Q: What does GFN1-xTB (tight binding) give for ordered Si0.5Sn0.5 (space group R-3m, no. 166)?
A: The shear modulus (VRH average) is 21.95 GPa, the VRH Young's modulus is 59.54 GPa, the C11 is 96.91 GPa, the C12 is 54.61 GPa, the C13 is 51.78 GPa and the C33 is 111.1 GPa.

Q: What does EAM (force field) give for Fe4Co3Pt (space group P4/mmm)?
A: The shear modulus (VRH average) is 77.15 GPa, the VRH Young's modulus is 206.6 GPa, the C11 is 256.9 GPa, the C12 is 189.3 GPa, the C13 is 192.8 GPa and the C33 is 262.0 GPa.

Task: estimate the PET-MAD-S 1.6 (machine-learned potential) result for Cs2Se (space group P63/mmc).
Answer: shear modulus (VRH average) 7.45 GPa, VRH Young's modulus 19.55 GPa, C11 32.95 GPa, C12 24.35 GPa, C13 6.56 GPa and C33 24.31 GPa

When HgTe (F-43m) is measured, the shear modulus is 14.7 GPa, the Young's modulus is 39.4 GPa (290 K, Hill average from single-crystal stiffnesses), the C11 is 53.61 GPa (sphalerite, 300 K), the C12 is 36.6 GPa (zinc blende, 300 K), the C44 is 21.16 GPa (single crystal, 290 K, ultrasonic) and the Poisson's ratio is 0.344 (isotropic average of measured elastic constants).
Q: What does r²SCAN+rVV10 give for HgTe (space group F-43m, no. 216)?
A: The shear modulus (VRH average) is 13.36 GPa, the VRH Young's modulus is 36.28 GPa, the C11 is 52.37 GPa, the C12 is 37.80 GPa, the C44 is 20.03 GPa and the ν (Hill average) is 0.358.

Q: What does PET-OMAD-S (machine-learned potential) give for Zr3Si3N8 (space group R3, no. 146)?
A: The shear modulus (VRH average) is 72.48 GPa, the VRH Young's modulus is 188.5 GPa, the C11 is 245.9 GPa, the C12 is 113.2 GPa, the C13 is 92.08 GPa and the C33 is 336.6 GPa.

Q: What does SevenNet-l3i5 (machine-learned potential) give for In3P2As (space group P3m1, no. 156)?
A: The shear modulus (VRH average) is 29.19 GPa, the VRH Young's modulus is 74.42 GPa, the C11 is 96.52 GPa, the C12 is 36.36 GPa, the C13 is 31.66 GPa and the C33 is 103.2 GPa.

Q: What does MACE-MPA-0 (machine-learned potential) give for YSc5N6 (space group Pmmm, no. 47)?
A: The shear modulus (VRH average) is 151.6 GPa, the VRH Young's modulus is 355.6 GPa, the ν (Hill average) is 0.172, the isotropic aggregate V_P is 9.184 km s⁻¹, the transverse elastic wave velocity in the polycrystal is 5.777 km s⁻¹ and the θ_D from the mean sound velocity is 824.4 K.

In the lab, Ge (Fd-3m) shows a shear modulus of 55 GPa (polycrystal, 298 K). In the lab, Ge (diamond, Fd-3m) shows a Young's modulus of 136 GPa (isotropic polycrystal average).
Q: What does GFN1-xTB (tight binding) give for hexagonal-diamond Ge?
A: The shear modulus (VRH average) is 30.98 GPa, the VRH Young's modulus is 80.98 GPa, the C11 is 114.8 GPa, the C12 is 54.91 GPa, the C13 is 40.32 GPa and the C33 is 128.2 GPa.

Task: estimate the PET-OMat-S (machine-learned potential) result for Au5Cu3Sn8 (space group P-3m1, no. 164).
Answer: shear modulus (VRH average) 24.49 GPa, VRH Young's modulus 65.99 GPa, C11 94.34 GPa, C12 58.42 GPa, C13 54.49 GPa and C33 131.5 GPa

In the lab, Tl (Im-3m) shows a C11 of 43 GPa (at 523 K, by inelastic neutron scattering), a C12 of 39 GPa (at 523 K, by inelastic neutron scattering) and a C44 of 12 GPa (at 523 K, by inelastic neutron scattering). In the lab, Tl (P63/mmc) shows a Young's modulus of 7.94 GPa (293 K, annealed). In the lab, Tl (hexagonal, P63/mmc) shows a shear modulus of 2.8 GPa.
Q: What does PET-MAD-S 1.6 (machine-learned potential) give for Tl (space group Im-3m)?
A: The shear modulus (VRH average) is 3.11 GPa, the VRH Young's modulus is 8.97 GPa, the C11 is 29.31 GPa, the C12 is 26.27 GPa and the C44 is 4.99 GPa.

Q: What does PET-OMAD-S (machine-learned potential) give for Ga3NPAs (space group Imm2, no. 44)?
A: The shear modulus (VRH average) is 47.80 GPa, the VRH Young's modulus is 122.6 GPa, the ν (Hill average) is 0.283, the empirical-model Hv is 7.217 GPa, the isotropic aggregate V_P is 5.516 km s⁻¹ and the transverse elastic wave velocity in the polycrystal is 3.035 km s⁻¹.

Task: estimate the MACE-MPA-0 (machine-learned potential) result for Ti2PdCu (space group Pmm2, no. 25).
Answer: shear modulus (VRH average) 31.84 GPa, VRH Young's modulus 88.57 GPa, ν (Hill average) 0.391, isotropic aggregate V_P 4.919 km s⁻¹, transverse elastic wave velocity in the polycrystal 2.081 km s⁻¹ and θ_D from the mean sound velocity 284.0 K